Calculations on InGa3Se3S in #156 with PET-OMat-S+D3(BJ) (machine-learned potential) (remark: without LO-TO splitting) yield a highest Γ-point phonon frequency of 310 cm-1.
Calculations on VHfTaC3 in #164 with PET-OMat-S (machine-learned potential) (remark: without LO-TO splitting) yield a highest Γ-point phonon frequency of 692 cm-1.
Calculations on HfSnO4 in #65 (+3% shear strain between [010] and [001]) with PET-OMat-S (machine-learned potential) (remark: without LO-TO splitting) yield a highest Γ-point phonon frequency of 736 cm-1.
Calculations on ordered Mg0.5Cd0.5Te in #156 with DFT (PBEsol) (remark: without LO-TO splitting) yield a highest Γ-point phonon frequency of 245 cm-1.
As measured, unstrained SiO2 (rutile (stishovite), P42/mnm) has a highest zone-centre phonon of 967 cm⁻¹ (Raman scattering). Calculations on SiO2 (silicon dioxide) in #33 (-0.8% uniaxial strain along [001]) with non-SCC DFTB (tight binding) (remark: without LO-TO splitting) yield a highest Γ-point phonon frequency of 1173 cm-1.
With DFT (PBEsol), we obtain for ordered Hf0.5Ti0.5N in #123 (+0.8% uniaxial strain along [110]) (remark: without LO-TO splitting) a highest Γ-point phonon frequency of 582 cm-1.
With DFT (PBEsol), we obtain for a 2D slab of ZrSnS4 (+0.75% uniaxial strain in its plane, at right angles to a shortest lattice vector) (remark: without LO-TO splitting) a highest Γ-point phonon frequency of 345 cm-1.
With PET-OMat-S (machine-learned potential), we obtain for Mn2Se3 in #148 (remark: without LO-TO splitting) a highest Γ-point phonon frequency of 221 cm-1.